Simulation summary

| crystal | space group | case | method | remark | result | experiment |
|---|---|---|---|---|---|---|
| monoclinic zirconium dioxide | - | - | HSE06@PBE | - | theoretical minimum vertical band gap 5.631 eV | smallest direct gap = 5.3 eV (monoclinic, electron energy loss spectroscopy) |
| Ca3WO6 | R-3 | at 4 GPa | PBEsol | - | relative change in volume ΔV/V$_0$ -3.143 % | - |
| cubic perovskite LAO | - | +1.5% (110) biaxial strain | PW91 | - | theoretical electronic band gap 3.2 eV | unstrained LaAlO3 (amorphous): band gap = 5.6 eV |
| CaPbTe2 | P4/mmm | +2.4% biaxial strain in the (001) plane | PBE | - | directionally averaged hole effective mass (harmonic mean) 0.180 m_e; ΔE vs. the undeformed cell 11.16 meV/atom; mean in-plane stress (negative in compression) 2.061 GPa | - |
| HgMgSe2 | P3m1 | - | PET-OMat-S (machine-learned potential) | without LO-TO splitting | top zone-centre optical mode 257 1/cm | - |
| Gd$_2$Fe$_{12}$P$_7$ | P$\bar{6}$ | - | PBE+U | - | highest spin moment of any atom 6.880 Bohr magnetons | - |
| Zn$_2$SSe | P$\bar{4}$m2 | - | PBEsol | - | mass per unit volume 4.840 g/cm³; mean nearest-neighbour (NN) spacing 2.359 Å; cell length a 3.885 Å; unit-cell parameter c 5.494 Å; shortest interatomic distance involving Zn 2.338 Å | - |
| Sr$_5$Mn$_2$InO$_{10}$ | I4/mmm | - | r²SCAN | - | net magnetic moment μ 0.4 μB/atom | - |